Q: What does hybrid DFT (HSE06) give for Co5B2 in C2/c?
A: The calculated band-gap energy is 0.00 eV.

Task: estimate the DFT (r2SCAN) result for ScTi2FeO6 in R3, no. 146.
Answer: net magnetization 0.30 μ_B/atom

Task: estimate the DFT (r2SCAN) result for CoPS in P2_1/c, no. 14.
Answer: V/N 13.4 A^3/atom

Task: estimate the DFT (r2SCAN) result for Nb2MoSiGe5 in C2, no. 5.
Answer: enthalpy of formation -0.26 eV atom⁻¹

Task: estimate the DFT-PBEsol result for NiAs-type NbS (-2.25% uniaxial strain along [11-20]).
Answer: V/N 15.0 A^3/atom
Experimentally, unstrained NbS (P63/mmc) has a volume of 15.42 Å³/atom (diffraction).

Task: estimate the DFT (r2SCAN) result for Hf3VFe4 in P4/mmm (remark: doubtful).
Answer: bulk modulus K 124 GPa

Task: estimate the HSE12s result for MnPd4Ag in P-1, no. 2 (on the lattice of MnPd4Cu).
Answer: net magnetization 0.00 μ_B/atom

Task: estimate the DFT-PBEsol result for BaEuCu2Se2F2 in P4mm, no. 99 (+2% biaxial strain in the (001) plane).
Answer: out-of-plane strain ε⊥ for the (001) orientation -2.471 %